Q: What does r2SCAN meta-GGA give for Au4Pb3 in Cmcm?
A: The formation enthalpy is -0.07 eV/atom.

Q: What does r2SCAN+U give for BaCr2(P2O7)2 in P-1?
A: The formation enthalpy is -2.66 eV/atom.

Task: estimate the r2SCAN0 result for Sc3InSe6 in R3.
Answer: formation enthalpy -1.71 eV/atom

Q: What does HSE06 hybrid DFT give for BaAlSi5O2N7 in P1?
A: The formation enthalpy is -1.66 eV/atom.

Q: What does r2SCAN meta-GGA give for YTcSi in P4/nmm?
A: The formation enthalpy is -0.62 eV/atom.

Task: estimate the r2SCAN+rVV10 result for LaIrAs in I41md.
Answer: formation enthalpy -1.16 eV/atom

Task: estimate the r2SCAN+rVV10 result for tetragonal BaNi2As2.
Answer: formation enthalpy -0.76 eV/atom

Task: estimate the r2SCAN+rVV10 result for GaAlO3 in Pna21.
Answer: formation enthalpy -2.73 eV/atom

Task: estimate the HSE06 hybrid DFT result for AgHg2GaS4 in I-42m.
Answer: formation enthalpy -0.44 eV/atom

Task: estimate the r2SCAN+U+rVV10 result for MnMoTeO6 in P21212.
Answer: formation enthalpy -1.74 eV/atom

Q: What does r2SCAN0 give for YCuW2O8 in P2/c?
A: The formation enthalpy is -2.44 eV/atom.

Q: What does r2SCANh give for BeZnSi2P4 in I-4?
A: The formation enthalpy is -0.43 eV/atom.

Q: What does HSE06 hybrid DFT give for KTlBr4 in Pnna?
A: The formation enthalpy is -1.06 eV/atom.

Q: What does r2SCAN+rVV10 give for Si2Te in Cmcm?
A: The formation enthalpy is 0.00 eV/atom.

Q: What does r2SCAN+D4 give for 2H-tungsten diselenide in P63/mmc?
A: The formation enthalpy is -0.62 eV/atom.
Measurements on WSe2 (P63/mmc) find a formation enthalpy of -185.3 kJ/mol (298 K).

Task: estimate the rev-vdW-DF2 result for PaCF in C2/m.
Answer: formation enthalpy -1.88 eV/atom

Task: estimate the r2SCAN meta-GGA result for RaMn2As2 in I4/mmm.
Answer: formation enthalpy -0.95 eV/atom

Task: estimate the r2SCAN meta-GGA result for ThCo2Ga3 in P6/mmm.
Answer: formation enthalpy -0.39 eV/atom

Task: estimate the HSE06 hybrid DFT result for Ga2AlAsTe3 in Cm.
Answer: formation enthalpy -0.44 eV/atom

Task: estimate the r2SCAN+U result for PtVO4 in Cmmm.
Answer: formation enthalpy -1.62 eV/atom

Q: What does r2SCAN meta-GGA give for Co2Pt in Pnma?
A: The formation enthalpy is -0.08 eV/atom.

Task: estimate the r2SCANh result for lead nickel vanadate (PbNi2V2O8) in I41cd.
Answer: formation enthalpy -2.11 eV/atom

Task: estimate the HSE06+D3 result for RhPBr2 in P3m1.
Answer: formation enthalpy -0.68 eV/atom

Task: estimate the r2SCAN meta-GGA result for V4Pd5 in I4/mmm.
Answer: formation enthalpy -0.24 eV/atom

Q: What does r2SCAN meta-GGA give for CoRuS4 in P21/c?
A: The formation enthalpy is -0.57 eV/atom.

Task: estimate the r2SCAN meta-GGA result for CuCdAlTe3 in Cm.
Answer: formation enthalpy -0.46 eV/atom

Task: estimate the r2SCAN meta-GGA result for Sc3PdCu8 in P3m1.
Answer: formation enthalpy -0.30 eV/atom

Task: estimate the HSE06 hybrid DFT result for ordered Sr0.2Ca0.8O in R-3m.
Answer: formation enthalpy -2.93 eV/atom

Q: What does r2SCAN meta-GGA give for DyPdZn in P-62m?
A: The formation enthalpy is -0.79 eV/atom.

Task: estimate the r2SCAN meta-GGA result for NiAs2O6 in P-31m.
Answer: formation enthalpy -1.31 eV/atom

Q: What does r2SCAN meta-GGA give for ordered TiSn1.5Si0.5 in Pmma?
A: The formation enthalpy is -0.16 eV/atom.

Task: estimate the r2SCAN meta-GGA result for Hf4Se in P2/c.
Answer: formation enthalpy -0.39 eV/atom